How well do first-principles methods describe NaSbF4 (P21/c)?

Volume. Calculations give 14.66 Å³/atom with r²SCAN+rVV10. Experiment gives 15.83 Å³/atom (diffraction) and 15.89 Å³/atom (diffraction).

Density. Calculations give 4.17 g/cm³ with r²SCAN+rVV10. In the lab it is 3.85 g/cm³ (calculated from measured unit cell, X-ray cell) and 3.83 g/cm³.